{"compound": "cubic lithium bismuthide", "space_group": "Fm-3m", "method": "GGA-PBEsol", "volume [Å³/atom]": 18.3}
{"compound": "YGaN2", "space_group": "P-4m2", "method": "DFT-LDA", "volume [Å³/atom]": 14.2}
{"compound": "beta-cristobalite SiO2", "space_group": "I-42d", "system": "+0.75% biaxial strain in the (001) plane", "method": "BKS (force field)", "remark": "doubtful", "volume [Å³/atom]": 17.0, "experimental value": "unstrained SiO2 (P3221): volume 12.56 Å³/atom (diffraction)"}
{"compound": "MgO", "space_group": "Fm-3m", "system": "-1.5% biaxial strain in the (001) plane", "method": "vdW-DF-cx", "volume [Å³/atom]": 9.4, "experimental value": "unstrained MgO (Fm-3m): volume 9.34 Å³/atom (300 K, diffraction)"}
{"compound": "Si4Ge3C", "space_group": "P-43m", "method": "PET-OMAD-S (machine-learned potential)", "volume [Å³/atom]": 17.9}
{"compound": "Föppl-structure lithium peroxide", "system": "+3% (11-20) biaxial strain", "method": "AM05", "volume [Å³/atom]": 8.6, "experimental value": "unstrained LiO (P63/mmc): volume 8.37 Å³/atom (diffraction)"}
{"compound": "hexagonal tungsten carbide", "method": "r²SCAN", "volume [Å³/atom]": 10.4, "experimental value": "volume 10.32 Å³/atom (diffraction)"}
{"compound": "CaGa", "space_group": "Cmcm", "method": "GGA-PBE", "volume [Å³/atom]": 25.8}
{"compound": "MoP", "space_group": "P-6m2", "system": "+1.5% biaxial strain in the (10-10) plane", "method": "GGA-PBE", "volume [Å³/atom]": 14.8, "experimental value": "unstrained MoP (P-6m2): volume 14.35 Å³/atom (diffraction)"}
{"compound": "Al3PAs2", "space_group": "P3m1", "system": "-2% (10-10) biaxial strain", "method": "GFN1-xTB (tight binding)", "volume [Å³/atom]": 21.0}
{"compound": "CsCl-type ScRu", "method": "GGA-PBEsol", "volume [Å³/atom]": 15.9, "experimental value": "volume 16.43 Å³/atom (diffraction)"}
{"compound": "rock-salt ZrC", "space_group": "Fm-3m", "method": "GGA-PBE", "volume [Å³/atom]": 13.0, "experimental value": "volume 12.98 Å³/atom (298 K, diffraction)"}
{"compound": "Al2BP3", "space_group": "P3m1", "system": "-1.6% (0001) biaxial strain", "method": "GGA-PBEsol", "volume [Å³/atom]": 17.0}
{"compound": "palladium", "system": "at 8 GPa", "method": "GGA-PBEsol", "volume [Å³/atom]": 14.0, "experimental value": "Pd (Fm-3m) at ambient pressure: volume 14.75 Å³/atom (diffraction)"}
{"compound": "rock salt scandium mononitride", "system": "at 6 GPa", "method": "r²SCAN+rVV10", "volume [Å³/atom]": 11.1, "experimental value": "ScN (Fm-3m) at ambient pressure: volume 11.39 Å³/atom (diffraction)"}
{"compound": "A15 niobium stannide", "method": "GGA-PBE", "volume [Å³/atom]": 18.8, "experimental value": "volume 18.42 Å³/atom (diffraction)"}
{"compound": "C", "space_group": "Fd-3m", "system": "+1% biaxial strain in the (001) plane", "method": "DFT-LDA", "volume [Å³/atom]": 5.6, "experimental value": "unstrained C (Fd-3m): volume 5.67 Å³/atom (diffraction)"}
{"compound": "AgRhO2", "space_group": "R-3m", "method": "SCAN", "volume [Å³/atom]": 11.8}
{"compound": "Ti", "space_group": "Fm-3m", "method": "r²SCAN", "volume [Å³/atom]": 17.4, "experimental value": "Ti (P63/mmc): volume 17.66 Å³/atom (diffraction)"}
{"compound": "PtRhCu6", "space_group": "P-6m2", "method": "r²SCAN", "volume [Å³/atom]": 12.3}
{"compound": "L12 Zr3Al", "system": "at 2 GPa", "method": "r²SCAN", "volume [Å³/atom]": 20.6, "experimental value": "Zr3Al (Pm-3m) at ambient pressure: volume 21.18 Å³/atom (diffraction)"}
{"compound": "C15 Laves phase BaRh2", "method": "r²SCAN", "volume [Å³/atom]": 20.2}
{"compound": "Sc2AlN3", "space_group": "P-3m1", "system": "+1% (10-10) biaxial strain", "method": "GGA-PBEsol", "volume [Å³/atom]": 10.4}
{"compound": "D022 niobium trialuminide", "space_group": "I4/mmm", "method": "GGA-PBE", "volume [Å³/atom]": 16.0}